AlGa3S4Cl4 (space group Cm, no. 8)
functional: r2SCAN+D3(BJ)
volume: 23.6 A^3/atom

Ba2CdSe3 (space group Pnma, no. 62)
functional: PBEsol
volume: 30.3 A^3/atom
experimental value: volume = 30.79 Å³/atom (diffraction)